Computed values

ZrIn<sub>3</sub> intermetallic [#139], +2.4% biaxial strain in the (001) plane, other dimensions held; PET-MAD-S 1.6 (machine-learned potential); energy relative to the unstrained structure 14.85 meV/atom; half-trace of the in-plane stress tensor (compression negative) 4.261 GPa
D019 GaFe<sub>3</sub>, -1.6% biaxial strain in the (10-10) plane; PBEsol; electronic DOS in a window of about ±0.2 eV centered on the Fermi energy 0.784 states/eV per atom; spin polarisation near the Fermi level 21.29 %; maximum site-projected spin moment 2.107 Bohr magnetons; energy relative to the unstrained structure 5.324 meV/atom; half-trace of the in-plane stress tensor (compression negative) -4.915 GPa [measured: unstrained GaFe3 (Fm-3m): ordered moment 2.18 μB (for Fe, 298 K, site D)]
Sr<sub>2</sub>KO<sub>6</sub>I [#148]; r2SCAN+D3(BJ); ⟨ε<sub>∞</sub>⟩ 3.077; n<sub>∞</sub> (orientational average) 1.754; refractive index difference n<sub>e</sub> − n<sub>o</sub> 0.008
ordered Zr<sub>0.5</sub>Ti<sub>0.5</sub>TaNb<sub>2</sub>Ge<sub>2</sub> [#107]; PBEsol; electronic DOS in a window of about ±0.4 eV centered on the Fermi energy 0.482 states/eV per atom; Γ-point frequency of the computational cell's topmost phonon branch 316.7 cm⁻¹; TiTaNb<sub>2</sub>Ge<sub>2</sub>–ZrTaNb<sub>2</sub>Ge<sub>2</sub> mixing energy (P4mm endmembers as reference) 5.320 meV/atom
MgCd3SeTe3 [Amm2]; PBEsol; volumetric mass density 5.283 g/cm³; average distance from each atom to its closest neighbor 2.711 Å; lattice parameter along the a axis 4.515 Å; b lattice parameter 9.014 Å; cell length c 12.72 Å; average Cd-site bond length (4 nearest neighbors) 2.763 Å
CaMg5Sb4 [P-3m1], on the lattice of CaMg5As4; HSEsol; calculated direct band gap 2.107 eV
Ti<sub>5</sub>Pb intermetallic [#65]; BEEF-vdW; electronic DOS in a window of about ±0.2 eV centered on the Fermi energy 1.308 states/eV per atom
SiSe<sub>2</sub> [#164], on the lattice of SiS2; B3PW91; calculated E<sub>gap</sub> 1.1 eV [measured: unstrained SiSe2 (phase not stated): band gap 2.4 eV]
CdAgZn intermetallic [#187]; PET-MAD-S 1.6 (machine-learned potential); bulk modulus B 79 GPa
Co<sub>3</sub>Ni intermetallic [#221], at 4.5 GPa; HISS; net magnetization 1.6 μ_B/atom
MoCo<sub>3</sub> intermetallic [#194], on the lattice of MoRh3; PBEsol+DMFT; maximum PM-phase persistent d-shell moment 0.483 Bohr magnetons; largest equal-time local magnetic moment of any d shell 1.867 Bohr magnetons; quasiparticle mass enhancement 1.980
BaNiGa<sub>2</sub> intermetallic [#166], on the lattice of BaIrGa2; r2SCAN; basal-plane resistivity scaling figure of merit (ρ<sub>0λ</sub>) 10.58 10⁻¹⁶ Ω m²; bulk resistivity × MFP, c direction 24.61 10⁻¹⁶ Ω m²
SrCa3Li2 [P4mm], on the lattice of SrCa3Zn2; HSE06; electronic DOS in a window of about ±0.2 eV centered on the Fermi energy 0.750 states/eV per atom
hafnium rhenium platinum selenide HfRePtSe<sub>6</sub> [#156], on the lattice of HfZrPtSe6; mBEEF; net magnetization 0.3 μ_B/atom
CoBaSiO<sub>6</sub> [#149], on the lattice of BaIrSiO6; HSE06 (remark: without LO-TO splitting); ω<sub>max</sub>(Γ) 705 cm⁻¹
iron boride FeB [#63]; r2SCAN; lattice parameter along the a axis 2.904 Å; b lattice parameter 7.593 Å; cell length c 2.922 Å; volumetric mass density 6.871 g/cm³; average distance from each atom to its closest neighbor 1.961 Å [measured: a = 2.951, b = 7.564, c = 2.953 Å (powder, X-ray diffraction, on the paper's own axes); FeB (orthorhombic, Pnma): density 6.73 g/cm³ (theoretical density)]
Ta<sub>4</sub>CN [#119]; PBEsol; electronic DOS in a window of about ±0.2 eV centered on the Fermi energy 0.750 states/eV per atom; isotropic shear modulus μ (Hill approximation) 79.64 GPa; aggregate Young's modulus Y (VRH) 214.9 GPa; elastic constant C<sub>11</sub> 429.8 GPa; elastic constant C<sub>12</sub> 197.8 GPa; elastic constant C<sub>13</sub> 196.5 GPa
InAlPSb [R3m], +2.4% uniaxial strain along [1-100], other dimensions held; HSE06; energy relative to the unstrained structure 5.374 meV/atom; uniaxial stress σ (positive in tension) 2.545 GPa
AgLaOSe [#129]; r2SCAN+D3(BJ) (remark: without LO-TO splitting); ω<sub>max</sub>(Γ) 441 cm⁻¹
ordered Ga<sub>0.8</sub>Al<sub>0.2</sub>N [#119], at 4 GPa; r2SCAN; calculated E<sub>gap</sub> 2.7 eV [measured: Ga0.8Al0.2N (alloy, P63mc): optical gap 3.88 eV (film, 298 K, n-type, on sapphire, transmission cut-off near 320 nm, optical transmission)]
PdAu2InSb2 [P-4m2]; PBEsol; lowest zone-center optical phonon frequency (negative if imaginary) -49.73 cm⁻¹
ordered Mg<sub>0.4</sub>Zn<sub>0.6</sub>S [#160], +2.25% shear strain between [1-100] and [11-20]; HSE06; calculated E<sub>gap</sub> 3.5 eV
tantalum oxide Ta<sub>2</sub>O<sub>5</sub> [#65]; optPBE-vdW; calculated direct band gap 2.805 eV [measured: Ta2O5 (Amm2): band gap 4.0 eV (powder, diffuse reflectance)]
CaRbCO<sub>3</sub>F [#187]; LDA (remark: doubtful); direction-averaged hole mass m<sub>h</sub> (harmonic mean) 1.395 mₑ